We ran PBE+D3(BJ) on wurtzite magnesium telluride and found that its min. optical phonon freq. at Γ (imag. as negative) is 34.99 cm-1. We ran r2SCAN meta-GGA on Pt [Fm-3m] and found that its C44 is 62.87 GPa, its Hill-averaged Poisson ratio is 0.407, its longitudinal acoustic velocity (polycrystalline average) is 3.995 km/s, its polycrystalline transverse sound velocity is 1.585 km/s and its elastic Debye temperature θ_D is 214.8 K. Experiment gives it a C44 of 76.5 GPa (fcc), a Poisson's ratio of 0.377 (cast), a longitudinal speed of sound of 3.96 km/s (298 K), a transverse speed of sound of 1730 m/s (293 K) and a Debye temperature of 230 K (approximate value). When GaAlSbBi [P3m1, no. 156] is calculated with GGA-PBE, the min. optical phonon freq. at Γ (imag. as negative) is 32.54 cm-1. We ran r2SCAN meta-GGA on Pb3TeO6 [Cmcm, no. 63] and found that its computed direct gap E_g,dir is 1.407 eV. When Co2PtNi [C2/m, no. 12] (+2.4% biaxial strain in the (001) plane) is calculated with GGA-PBE, the density of electronic states g(E) within roughly 0.2 eV on either side of the Fermi level is 1.116 states/eV per atom, the average Fermi velocity is 2.991 10⁵ m/s, the spin polarization near the Fermi level is -67.39 % and the maximum local spin moment is 1.844 μ_B. We ran GGA-PBEsol on MoAg6 [Fm-3m] (-1% uniaxial strain along [111]) and found that its unit-cell parameter a is 8.043 Å, its calculated density is 9.488 g/cm^3, its avg. NN distance r_NN is 2.831 Å, its smallest first-neighbour distance of silver is 2.831 Å, its distance from Ag to its farthest first-shell neighbor is 2.857 Å and its mean strain normal to the load axis is 0.373 %. We ran LDA (VWN) on a sheet of VTe2 and found that its net magnetization is 0.32 μB/atom. When CdZrO3 [R3c] is calculated with SevenNet-0+D3(BJ) (machine-learned potential), the volume per atom is 13.3 Å³ per atom.